cubic rhenium trioxide | DFT-HSE06 | V/N: 12.9 A^3/atom [experimental value: volume = 13.02 Å³/atom (diffraction)]
AuBaScTe3 [Cmcm] | DFT-PBEsol (remark: without LO-TO splitting) | highest phonon wavenumber at q = 0 (without LO–TO splitting): 205 cm^-1
In3Al2As3Sb2 [R3m] | DFT-PBEsol | V/N: 28.5 A^3/atom
wurtzite beryllium telluride [P63mc], +1.5% biaxial strain in the (11-20) plane, other dimensions held | DFT-HSE06 | calculated electronic band gap: 2.87 eV [experimental value: unstrained BeTe (zinc blende, F-43m): band gap = 2.8 eV (300 K, indirect, optical reflection)]
Cr2La2O3Se2 [I4/mmm], on the lattice of La2Cr2O3S2 | DFT-PBEsol (remark: without LO-TO splitting) | highest phonon wavenumber at q = 0 (without LO–TO splitting): 505 cm^-1
Co3InMn2 [Cmmm] | DFT-PBEsol (remark: without LO-TO splitting) | highest phonon wavenumber at q = 0 (without LO–TO splitting): 320 cm^-1
zinc-blende BeSe [F-43m] | r2SCANh | calculated electronic band gap: 3.65 eV [experimental value: band gap = 4.2 eV]
CSi5 [Imm2] | SCAN+rVV10 | V/N: 16.2 A^3/atom
Y3Rh2Ag [P4/mmm], -0.75% biaxial strain in the (001) plane | PET-OMAD-S (machine-learned potential) | lowest optical phonon frequency at Γ (imaginary shown as negative): 61.88 cm^-1
barium peroxide (BaO2) [C2/m] | DD-RSH-CAM | calculated electronic band gap: 5.72 eV
Mg5SSe4 [R3m] | DFT-r2SCAN | V/N: 25.5 A^3/atom
GeO5Sb2 [Cmc21] | DFT-HSE06 | calculated electronic band gap: 3.61 eV